DFT results

Na2FBr in R-3m, on the lattice of Na2FCl by HSE06@PBE → calculated band gap 4.33 eV
Sr2RuPbO6 in P4/mmm by DFT-PBE → mass per unit volume 6.624 g/cm3, mean distance to the closest neighbouring atom 2.185 Å, a 4.166 Å, unit-cell edge length c 8.371 Å, ⟨dNN⟩ (Pb site, 6-fold coordination) 2.144 Å
rhombohedral HfSiC2 in R3m by PET-MAD-S 1.6+D3(BJ) (machine-learned potential) → volume per atom 13.0 Å³/atom
monoclinic PbSi5N8 in Pm by PBE0@PBE → calculated band gap 3.51 eV
monoclinic AlB5N5P in Cm, under +1.5% shear between [100] and [010] by PET-MAD-S 1.6+D3(BJ) (machine-learned potential) → strain energy 1.247 meV atom⁻¹, shear stress τ 2.616 GPa
cubic Pb2ZrFeO6 in Fm-3m by revPBE → density of states within about 0.2 eV of the Fermi energy 0.376 states/eV per atom, spin polarisation near the Fermi level -99.99 %, max. atomic spin moment ms 1.642 μ_B
tetragonal CsAgO in I4/mmm, input structure in space group I-4m2 by HSE06@PBE → calculated band gap 2.90 eV
SnSi7C8 in Cm, -4.5% uniaxial strain along [001] by PET-OMat-S (machine-learned potential) → strain energy 28.30 meV atom⁻¹, longitudinal stress in uniaxial tension (+) or compression (−) -18.12 GPa
monoclinic W3CrO12 in Cm, under 5 GPa by PET-OMat-S (machine-learned potential) → volume per atom 13.7 Å³/atom
orthorhombic SnSrTi2O6 in Amm2 by DFT-PBEsol → calculated band gap 1.61 eV
monoclinic TiNbNO3 in P21 by DFT-PBEsol (remark: without LO-TO splitting) → highest phonon wavenumber at q = 0 (without LO–TO splitting) 795 1/cm
orthorhombic HfZr3O8 in C222, (100) biaxial strain, ε = +1.5% by DFT (LDA) → volume per atom 14.0 Å³/atom
rhombohedral Mg2SnSiO6 in R3, (0001) biaxial strain, ε = -1.5% by DFT-PBE → a 5.010 Å, unit-cell edge length c 13.89 Å, mass per unit volume 4.807 g/cm3, mean distance to the closest neighbouring atom 1.885 Å, shortest O–neighbor distance in the first coordination shell 1.782 Å, first-shell O bond distance (max.) 2.163 Å
rhombohedral MgTi4O8 in R-3m, (0001) biaxial strain, ε = +0.8% by DFT (r2SCAN) → volume per atom 11.4 Å³/atom
WMo3S8 in Imm2 by DFT (LDA) → calculated band gap 0.71 eV
h-boron nitride, under biaxial strain of -4.5% in the (0001) plane, other dimensions fixed by GFN1-xTB (tight binding) → strain energy 144.9 meV atom⁻¹, average in-plane stress (tensile positive) -63.34 GPa
Pb3Si in R3m by optB88-vdW → volume per atom 38.1 Å³/atom
Hf2PtNiSi2 in P21/m by DFT-PBEsol → mass per unit volume 12.31 g/cm3, mean distance to the closest neighbouring atom 2.478 Å, a 6.447 Å, cell parameter along the b axis 3.815 Å, unit-cell edge length c 7.319 Å, conventional unit-cell parameter β 90.77 deg
rhombohedral HgCTe2 in R3m by DFT (LDA) (remark: doubtful: it includes the strain energy of another functional's geometry) → heat of formation 0.89 eV per atom
trigonal HfTaNbC3 in P3m1 by DFT (LDA) → mass per unit volume 12.07 g/cm3, mean distance to the closest neighbouring atom 2.226 Å, a 3.165 Å, unit-cell edge length c 7.743 Å, ⟨dNN⟩ (Hf site, 6-fold coordination) 2.267 Å
rhombohedral cadmium(II) iodide in R-3m by optB88-vdW → volume per atom 36.7 Å³/atom; vs expt.: CdI2 (P3m1): volume 35.47 Å³/atom (diffraction)
cubic nickel orthotitanate in Fd-3m, under 10 GPa by DFT-PBEsol → max. atomic spin moment ms 1.479 μ_B
VSeTe, 2D sheet, at the lattice parameters of MoSeTe by HSEsol → magnetic moment 0.33 μB per atom
Co2PdMn in P21/m by DFT-PBEsol → ⟨dNN⟩ (Mn site, 12-fold coordination) 2.483 Å
tetragonal HfNi12Ga3 in P4/mmm by DFT (LDA) → a 3.552 Å, unit-cell edge length c 13.93 Å, mass per unit volume 10.32 g/cm3, mean distance to the closest neighbouring atom 2.462 Å, shortest Ni–neighbor distance in the first coordination shell 2.449 Å, first-shell Ni bond distance (max.) 2.572 Å
rhombohedral Sn3Ge7 in R3m, (0001) biaxial strain, ε = +2.25% by DFT (LDA) → density of states within about 0.2 eV of the Fermi energy 0.142 states/eV per atom
monoclinic GeSi3O8 in C2/m by PET-MAD-S 1.6 (machine-learned potential) → volume per atom 8.2 Å³/atom
trigonal YAl3B2N6 in P3m1 by DFT (LDA) → me* 1.54 m_0
tetragonal Sr3TiMoO7 in I4mm, (100) biaxial strain, ε = +3% by PET-OMat-S (machine-learned potential) → strain energy 17.68 meV atom⁻¹, average in-plane stress (tensile positive) 6.673 GPa
rock-salt YSe in Fm-3m by DFT (r2SCAN) → volume per atom 23.9 Å³/atom; vs expt.: volume 23.19 Å³/atom (diffraction)
orthorhombic SiSn in Pmma by B3LYP → calculated band gap 0.40 eV
tetragonal ZrCrN2 in P4/mmm by DFT-PBE → mass per unit volume 6.526 g/cm3, mean distance to the closest neighbouring atom 2.203 Å, a 3.145 Å, unit-cell edge length c 4.406 Å, ⟨dNN⟩ (Cr site, 6-fold coordination) 2.217 Å